| compound | symmetry | system | functional | result | experiment |
|---|---|---|---|---|---|
| Mn2Ge3O8 | C2/m | - | r2SCAN+U | total magnetic moment per atom 0.00 Bohr magnetons per atom | - |
| SnZn2GeN4 | I-4 | temperature: 300 | Boltzmann equation in r2SCAN | lattice thermal conductivity (κxx + κyy + κzz)/3 at 300 K in r2SCAN 46.76 W m⁻¹ K⁻¹; κ_lat along the lowest-conductivity axis (T = 300 K, BTE, r²SCAN) 46.29 W m⁻¹ K⁻¹; anisotropy factor κ_lat(max)/κ_lat(min) at T = 300 K from the BTE with the r2SCAN meta-GGA 1.03; mean relative phonon linewidth at 300 K (BTE, r2SCAN) 0.62 %; Wigner coherence term as a fraction of the total lattice thermal conductivity at 300 K (r2SCAN, Boltzmann transport) 0.26 % | - |
| CuZn2AlSe4 (copper zinc aluminum selenide) | I-42m | - | HSE06 hybrid DFT | lattice thermal conductivity κa at 300 K (Boltzmann transport, HSE06 hybrid functional) 7.45 W m⁻¹ K⁻¹; κ_lat along the b axis at 300 K from the phonon Boltzmann equation in HSE06 7.45 W m⁻¹ K⁻¹; lattice part of the thermal conductivity parallel to c at 300 K (Boltzmann transport theory, HSE06 hybrid DFT) 8.14 W m⁻¹ K⁻¹; thermal-conductivity-weighted median phonon mean free path at 300 K from HSE06 BTE calculations 141.1 nm; mean phonon thermal conductivity κph at 300 K for isotopically pure material (Boltzmann transport, HSE06) 7.80 W m⁻¹ K⁻¹; relative weight of the four-phonon channel in the scattering of phonons that carry heat, from HSE06-based Boltzmann transport at 300 K 14.2 % | - |
| Ca3AuGe3 (calcium gold germanide) | C2/m | - | r2SCAN meta-GGA | mass per unit volume 5.47 g cm⁻³; E_hull (compound itself excluded from the hull) -3 meV atom⁻¹; E_coh per atom 3.82 eV/atom; DOS(EF) 0.23 per eV per atom | - |
| Ba6Mo3O14 (barium molybdenum oxide) | P3 | - | r2SCANh | site magnetic moment (max.) 1.03 Bohr magnetons; saturation magnetization 0.00 T; energy advantage of parallel spin alignment over the best alternative arrangement -8 meV per magnetic atom | - |
| Sc6WO12 | R-3 | - | r2SCAN meta-GGA | mass per unit volume 4.98 g cm⁻³; E_hull (compound itself excluded from the hull) -10 meV atom⁻¹; E_coh per atom 7.03 eV/atom | - |
| rock salt lanthanum monoxide | - | - | r2SCAN meta-GGA | spread of the SC gap Δ(k) over the FS (r2SCAN, incl. any SOC correction) 22 %; intrinsic London penetration depth 43 nm; ξ0 (clean limit, r2SCAN + any SOC correction) 35 nm; electron–phonon coupling constant times mean square phonon energy (r2SCAN, including any spin–orbit correction) 444 meV²; ω_log (r2SCAN, with any SOC correction) 15.1 meV | - |
| Sb2AsS2 | C2/m | (20-1) surface | r2SCAN+rVV10 | E_vac − E_VBM 4.52 eV | - |
| intermetallic Li3Cu2Zn4 | P-3m1 | - | GGA-PBEsol | resistivity of a square wire of width 8 nm at 300 K 14.2 μΩ·cm | - |
| Er4UC4 (erbium uranium carbide) | I4/m | - | r2SCAN meta-GGA | spectral width of the hyperbolic region 0.10 eV; CIELAB chroma 2; perceptual lightness L* 68; color coordinate a* -1; color coordinate b* -1; lowest plasma energy Ep over electric-field directions 1.37 eV | - |
| Nb8AlC4 | C2/m | - | r2SCAN meta-GGA | calculated energy band gap 0.00 eV | - |
| Zr3SnO8 (zirconium tin oxide) | P1 | (11-1) facet | r2SCAN meta-GGA | surface formation energy 1.29 J m⁻² | - |
| defect chalcopyrite zinc aluminum selenide | - | - | DD-r2SCANH with spin-orbit coupling | Eg^dir − Eg (DD-r2SCANH) 0.00 eV | - |
| wurtzite boron monophosphide | - | - | r2SCAN meta-GGA | calculated lowest direct bandgap 2.91 eV | BP (F-43m): smallest direct gap = 4.25 eV (film, photo- and electroreflectance) |
| Pb2B2O5 | P21/c | - | r2SCAN+rVV10 | total magnetic moment per atom 0.00 Bohr magnetons per atom | - |
| vanadium(IV) oxide(M1) | P21/c | - | r2SCAN meta-GGA | reflectance difference between polarizations at 633 nm 5 points; average interband ε2 from 800 to 2500 nm 14.9; mean absorption cross section per unit volume of a small sphere in water at wavelengths from 700 to 1350 nm 21.4 μm² per μm³; mean absorption cross section per unit volume of a small sphere in water at wavelengths from 400 to 700 nm 6.3 μm² per μm³ | - |